Rb2AgCuTe2 (P-6m2, no. 187) was studied in evGW@r2SCAN, where its calculated energy gap equals 1.47 eV.
LaInO3 (Imma, no. 74) was studied in DFT-HSE06, where its calculated energy gap equals 4.24 eV.
Within DFT-HSE06, NaCdPO4 (I-4) is found to have a calculated energy gap of 4.95 eV.
Al4NP2As (P-4m2, no. 115) was studied in DFT-HSE06, where its calculated energy gap equals 1.66 eV.
When unstrained ZrS3 (ZrSe3 type, P21/m) is measured, the optical gap is 2.2 eV (optical absorption). ZrS3 (P2_1/m, no. 11) (+1% axial strain in the [100] direction) was studied in revM11, where its calculated energy gap equals 6.97 eV.
Within TASK, In2Al2NSb3 (P3m1, no. 156) is found to have a calculated energy gap of 0.00 eV.
Y2ZnAl3 (P3m1, no. 156) (cell parameters taken from Y2ZnGa3) was studied in DFT-HSE06, where its calculated energy gap equals 0.00 eV.
Within rev-vdW-DF2, Br (Fmmm, no. 69) (at p = 2 GPa) is found to have a calculated energy gap of 0.00 eV.
Measurements on InP (P63mc) find a band gap of 1.42 eV (nanostructure, 300 K, photoluminescence). wurtzite InP (P6_3mc, no. 186) was studied in vdW-DF-cx, where its calculated energy gap equals 0.53 eV.
CsGeSbI6 (P312) (at 4 GPa) was studied in DFT (LDA), where its calculated energy gap equals 1.64 eV.
Experimentally, Fe3Al (Fm-3m) has a band gap of 0 eV (metallic, no gap). L12 Fe3Al (Pm-3m) was studied in DFT-HSE06, where its calculated energy gap equals 0.00 eV.
In the lab, unstrained MgSe (zinc blende, F-43m) shows a band gap of 4.05 eV (300 K). NiAs-type MgSe (P63/mmc) (+1.5% biaxial strain in the (0001) plane, other dimensions held) was studied in MS0, where its calculated energy gap equals 3.10 eV.
Within DFT-HSE06, ordered Sn0.25Si0.75 (Imm2, no. 44) (+1.6% strain along [001], no Poisson relaxation) is found to have a calculated energy gap of 0.65 eV.
Within DFT-HSE06, AgIn3As2S2 (P-4m2) is found to have a calculated energy gap of 0.67 eV.
When Li2ZnSiS4 (orthorhombic) is measured, the band gap is 3.9 eV. Within DFT-HSE06, Li2ZnSiS4 (I-4, no. 82) is found to have a calculated energy gap of 4.47 eV.
Sc3Zn2Ga (P-3m1, no. 164) (-0.8% (0001) biaxial strain) was studied in DFT-r2SCAN, where its calculated energy gap equals 0.00 eV.